We ran HSEsol on monoclinic BaIrO3 (C2/m) and found that its maximum atom-resolved spin moment is 0.676 Bohr magnetons.
We ran EV93 on the (11-20) surface of rhombohedral CsCrSe2 (R-3m, rhombohedral) (9.6 Å film) and found that its maximum atom-resolved spin moment is 3.161 Bohr magnetons.
We ran GGA-PBEsol on monoclinic CaCr2O6 (C2/m, monoclinic) and found that its maximum atom-resolved spin moment is 0.729 Bohr magnetons.
We ran DSH on a neutral B-on-S antisite (site 2 of 4) in CaB2S4 (Cc) (42-atom cell) (remark: doubtful: the result may have an error that comes from the set-up or the analysis) and found that its maximum atom-resolved spin moment is 0.225 Bohr magnetons.
When tetragonal MoSn2O6 (P42/mnm, tetragonal) is calculated with HISS, the maximum atom-resolved spin moment is 1.313 Bohr magnetons.
When monoclinic Ge2VF8 (C2/m, monoclinic) is calculated with rVV10, the maximum atom-resolved spin moment is 0.804 Bohr magnetons.
When the (11-20) surface of rhombohedral AuCoO2 (R-3m, rhombohedral) (10.0 Å film) is calculated with GGA-PBEsol, the maximum atom-resolved spin moment is 1.574 Bohr magnetons.
When monoclinic MoGaO3 (C2/c, monoclinic) is calculated with HSE06 (remark: not the ground state), the maximum atom-resolved spin moment is 2.517 Bohr magnetons.
We ran HSE06 on orthorhombic Ti3VO8 (Immm, orthorhombic) and found that its maximum atom-resolved spin moment is 0.867 Bohr magnetons.
When Co2P2O7 (C2/m) is calculated with HSE06, the maximum atom-resolved spin moment is 2.733 Bohr magnetons.
When orthorhombic copper germanate is calculated with MVS (remark: not the ground state), the maximum atom-resolved spin moment is 0.662 Bohr magnetons.
When V2TaNbO8 (Immm) is calculated with HSE06, the maximum atom-resolved spin moment is 1.638 Bohr magnetons.
When monoclinic LaMnF5 (C2/c, monoclinic) is calculated with SOGGA11 (remark: not the ground state), the maximum atom-resolved spin moment is 4.653 Bohr magnetons.
When cubic HfCrRuAl (F-43m, cubic) is calculated with r²SCAN, the maximum atom-resolved spin moment is 3.201 Bohr magnetons.
When RhFeNi2O6 (R3) is calculated with optB86b-vdW+U (remark: doubtful), the maximum atom-resolved spin moment is 4.111 Bohr magnetons.
When orthorhombic MgVO3 (Cmcm, orthorhombic) is calculated with BEEF-vdW, the maximum atom-resolved spin moment is 0.994 Bohr magnetons.
We ran LDA on Ba2LaRuO6 (R-3) (remark: not the ground state; doubtful: the moment doesn't fit the electron count, so bands are partly filled on this k-mesh) and found that its maximum atom-resolved spin moment is 1.831 Bohr magnetons. In experiments on Ba2LaRuO6 (P-1), the ordered moment is 1.96 μB (powder, for Ru, neutron diffraction).
When orthorhombic ZnVO3 (Cmcm, orthorhombic) is calculated with AM05+U, the maximum atom-resolved spin moment is 1.061 Bohr magnetons.
When the (100) surface of orthorhombic SrCrMn2F8 (Cmmm, orthorhombic) (10.5 Å film) is calculated with r²SCAN (remark: not the ground state), the maximum atom-resolved spin moment is 4.433 Bohr magnetons.
When the (100) surface of orthorhombic barium cobaltite (BaCoO3) (Cmcm, orthorhombic) (11.4 Å film) is calculated with r²SCAN, the maximum atom-resolved spin moment is 2.001 Bohr magnetons.
When the (11-20) surface of trigonal NaMgCuF6 (P312, trigonal) (7.7 Å film) is calculated with r²SCAN (remark: doubtful: the run may have ended in a false, metastable or unconverged electronic or spin state), the maximum atom-resolved spin moment is 1.223 Bohr magnetons.
When monoclinic MgNd2TiO6 (P21/c, monoclinic) is calculated with GGA-PBEsol, the maximum atom-resolved spin moment is 2.860 Bohr magnetons.
When monoclinic V2Si2O7 (C2/m, monoclinic) is calculated with r²SCAN, the maximum atom-resolved spin moment is 1.690 Bohr magnetons.
We ran MS0 on orthorhombic Cu2MnZrS4 (Fmm2, orthorhombic) and found that its maximum atom-resolved spin moment is 4.219 Bohr magnetons.
We ran r²SCAN on the (11-20) surface of trigonal KMnVF6 (P312, trigonal) (5.5 Å film) (remark: doubtful) and found that its maximum atom-resolved spin moment is 4.165 Bohr magnetons.
We ran rVV10 on Lu substituting for W in 2H-WSe2 (P63/mmc) (1 in 8) and found that its maximum atom-resolved spin moment is 0.168 Bohr magnetons.
We ran BLYP+U on tetragonal Mg7NiO8 (P4/mmm, tetragonal) and found that its maximum atom-resolved spin moment is 1.728 Bohr magnetons.
We ran optPBE-vdW on tetragonal NiAu (P4/nmm, tetragonal) (remark: doubtful: the k-mesh, or the interpolation on it, may be too coarse) and found that its maximum atom-resolved spin moment is 0.432 Bohr magnetons.
When rhombohedral La2ZnCrO6 (R-3, rhombohedral) is calculated with r²SCAN, the maximum atom-resolved spin moment is 1.829 Bohr magnetons.
When the (10-11) surface of rhombohedral Mn3Ga4 (R-3m, rhombohedral) (3.5 Å film) is calculated with r²SCAN, the maximum atom-resolved spin moment is 4.082 Bohr magnetons.
We ran mBEEF on La-site Cd (Cd_{La}) in rhombohedral Ba2LaTaO6 (R-3, rhombohedral) (1 in 4) and found that its maximum atom-resolved spin moment is 0.073 Bohr magnetons.
We ran HISS on the (100) surface of monoclinic Co2Ge3O8 (C2/m, monoclinic) (14.3 Å film) and found that its maximum atom-resolved spin moment is 2.683 Bohr magnetons.